Computed values

We ran PBE on zircon-type scandium(III) phosphate (I41/amd) and found that its average volume per atom is 10.8 Å3/atom. Experiment gives ScPO4 (I41/amd) a volume of 10.50 Å³/atom (diffraction).
We ran r²SCAN+rVV10 on orthorhombic lithium metaniobate (Cmcm) and found that its average volume per atom is 11.4 Å3/atom. Experiment gives LiNbO3 (R3c) a volume of 10.62 Å³/atom (300 K, diffraction).
We ran r²SCAN+rVV10 on elpasolite Cs2KGaF6 and found that its average volume per atom is 17.6 Å3/atom.
When monoclinic Li3Ni2RuO6 (C2) is calculated with PBE0, the average volume per atom is 8.8 Å3/atom.
We ran r2SCAN on tetragonal KMn2Be2As3 (P4mm) and found that its average volume per atom is 19.6 Å3/atom.
When triclinic Ba2Sn3O7(OH)2 (P-1) is calculated with r²SCAN+rVV10, the average volume per atom is 13.1 Å3/atom.
When Ba3Al4 (Immm) is calculated with r2SCAN, the average volume per atom is 35.6 Å3/atom.
We ran r²SCAN+rVV10 on 1T-Nb2CS2 and found that its average volume per atom is 16.7 Å3/atom. Experiment gives Nb2CS2 (P-3m1) a volume of 15.82 Å³/atom (diffraction).
When tetragonal RbF2 (I4/mmm) is calculated with HSE06, the average volume per atom is 22.5 Å3/atom.
When LuOs2B2 (Fddd) is calculated with r2SCAN, the average volume per atom is 14.2 Å3/atom.
When orthorhombic Cs2MnSe2 (Ibam) is calculated with r2SCAN, the average volume per atom is 36.8 Å3/atom. As measured, it has a volume of 36.33 Å³/atom (diffraction).
We ran r2SCAN on BaAuRuO5 (Imma) and found that its average volume per atom is 14.3 Å3/atom.
When rhombohedral thallium bismuth ditelluride (R-3m) is calculated with HSE06, the average volume per atom is 35.5 Å3/atom.
When hexagonal Lu3RhAg2Sn3 (P-62m) is calculated with r2SCAN, the average volume per atom is 21.5 Å3/atom.
We ran r2SCAN on hexagonal CoNiSn (P63/mmc) and found that its average volume per atom is 13.8 Å3/atom. Measurements on it find a volume of 12.76 Å³/atom (diffraction).
We ran r2SCAN on hexagonal LiIrB (P63/mmc) and found that its average volume per atom is 13.8 Å3/atom. Experimentally, LiIrB (Fddd) has a volume of 12.21 Å³/atom (diffraction).